formula  symmetry  system  theory  remark  result  experiment
CdPt5  Cmmm  -  SevenNet-0 (machine-learned potential)  -  bulk modulus B0 201 GPa  -
Ta2WAl  P4/mmm  -  r2SCAN+SOC  -  formation enthalpy -0.16 eV atom⁻¹  -
InAgSe2  R3m  -  GGA-PBEsol  -  density of electronic states g(E) within roughly 0.4 eV on either side of the Fermi level 0.190 states/eV per atom  -
ordered In0.25Ga0.25Al0.5Sb  P222  -  r2SCAN meta-GGA  -  calculated Eg 0.00 eV  -
Pt2Co3Fe3  Pmm2  1 + 1 superlattice  PBEsol+DMFT  -  calculated Eg 0.00 eV  -
PdIrHf2Si2  P21/c  2 + 2 superlattice  GGA-PBEsol  -  formation enthalpy -1.07 eV atom⁻¹  -
ZnNi4Sc  F-43m  -  AM05  -  calculated Eg 0.00 eV  -
Mo2C  P-3m1  -  GGA-PBEsol  -  C33 495.9 GPa; C44 140.1 GPa; Poisson's ratio (Voigt–Reuss–Hill average) 0.274; polycrystalline longitudinal sound velocity 7.326 km/s; isotropic aggregate VS 4.086 km/s; Debye temperature ΘD from the average sound velocity 587.3 K  Mo2C (Pbcn): Poisson's ratio 0.264 (ultrasonic pulse-echo), longitudinal speed of sound 6.906 km/s (polycrystal, ultrasonic pulse-echo), transverse speed of sound 3.905 km/s (polycrystal, ultrasonic pulse-echo); Mo2C (α-Mo2C, orthorhombic, carbon ordered, Pbcn): Debye temperature 473 K (calorimetric)
Al3Zr2  Fdd2  -  MACE-MPA-0 (machine-learned potential)  -  formation enthalpy -0.52 eV atom⁻¹  formation enthalpy -298 kJ/mol, or -0.6177 eV/atom (orthorhombic Al3Zr2 type (oF40), 298 K, solution calorimetry in liquid Al)
Ir5WTi6  Cmmm  -  r2SCAN+SOC  -  calculated Eg 0.00 eV  -
Al2Y3Mg  P4/mmm  -  PET-OMat-S (machine-learned potential)  -  average volume per atom 24.7 Å³ per atom  -
CuNi3  Imm2  -  GGA-PBEsol  -  lattice parameter along the a axis 2.456 Å; b-axis lattice constant 8.079 Å; length of lattice vector c 4.278 Å; volumetric mass density 9.377 g/cm^3; avg. NN distance rNN 2.452 Å; average bond length from Ni to its 12 closest atoms 2.466 Å  -
Cu3AsSe4  P-43m  -  MACE-MPA-0 (machine-learned potential)  -  average volume per atom 22.3 Å³ per atom  -
LuHBr2  P63/mmc  -  DFT-LDA  doubtful: it includes the strain energy of another functional's geometry  formation enthalpy -1.77 eV atom⁻¹  -
InHS  P-1  -  HSE06+D3  -  calculated Eg 2.52 eV  -
NiC  Cmcm  -  r2SCAN meta-GGA  -  average volume per atom 8.1 Å³ per atom  -
CrRu2ZnGa  P4/mmm  1 + 1 superlattice  GGA-PBEsol  -  density of electronic states g(E) within roughly 0.4 eV on either side of the Fermi level 0.567 states/eV per atom; spin polarization near the Fermi level 49.11 %; maximum local spin moment 1.469 μ_B  -
CeS2  Fm-3m  -  DFT-LDA  -  strong-absorption onset (α = 10 μm⁻¹) 1.004 eV; power reflection coefficient at 589 nm 35.43 %; refractive index at 589 nm 2.965; k (589 nm) 1.627; refractive index at 193 nm 2.580; k (193 nm) 2.504  -
AuRbC2  P4/mmm  -  N12-SX  -  strong-absorption onset (α = 10 μm⁻¹) 3.007 eV; power reflection coefficient at 589 nm 12.94 %; refractive index at 589 nm 2.124; k (589 nm) 0.000; refractive index at 193 nm 1.288; k (193 nm) 0.678  -
RuNiNb2  P4/mmm  1 + 1 superlattice  WC  -  density of electronic states g(E) within roughly 0.4 eV on either side of the Fermi level 0.912 states/eV per atom  -
Ga4In2AuCuLa2  Pmm2  2 + 2 superlattice  GGA-PBEsol  -  average volume per atom 20.8 Å³ per atom  -
PtMnSe4  C2/m  -  r2SCAN+rVV10  -  average bond length from Se to its 3 closest atoms 2.510 Å  -
Ga2Co2Ca  Fddd  -  MACE-MPA-0 (machine-learned potential)  -  highest Γ-point phonon frequency of the simulation cell 271.4 cm-1  -
ordered HfTe0.5Se0.5  Pmc21  -  GGA-PBEsol  -  formation enthalpy -0.89 eV atom⁻¹  -